DFT results

formula	space group	system	method	remark	work function Φ [eV]	measured
Ta2NbP3	Amm2	(0 1 0)-oriented surface, 8.2 Å film	r²SCAN	doubtful: the cell's symmetry or starting geometry may have kept it from a lower structure	4.12	-
TaS2	-	Sb substituting for Ta in a sheet, 1 in 12	PBE	-	5.22	-
NbSSe	R3m	2D sheet, 1 layer	PBE	doubtful	5.60	-
Rh	-	thin (0001)-oriented layer, about 11 Å thick, with Pd for the outermost Rh	PBEsol	-	5.24	-
TiSi2-type TiGe2	-	(0 0 1)-oriented surface, 6.6 Å film	PBEsol	-	4.14	-
Ga	R-3m	(0001) surface, 18.4 Å film	r²SCAN	-	4.61	Ga (Cmce): work function = 4.2 eV (metallic)
CuAuSn	I4/mmm	(0 0 1)-oriented surface, 13.0 Å film	PBE	-	4.49	-
alpha-ZrSi	-	(0 1 0)-oriented surface, 3.8 Å film	PBE	-	3.86	-
W3GeSi5	Fmm2	(1 0 0)-oriented surface, 4.6 Å film	PBE	-	4.62	-
Hf2PtCu	P4/mmm	(1 1 0)-oriented surface, 4.7 Å film	PBE	-	4.01	-
hcp Co	P63/mmc	(0001)-oriented surface, 4.0 Å film	PBEsol	-	5.14	work function = 5.1 eV (hcp, (0001) face, 300 K, photoemission)
AuCuBi	P4/nmm	(1 0 0)-oriented surface, 10.5 Å film	PBE	-	4.45	-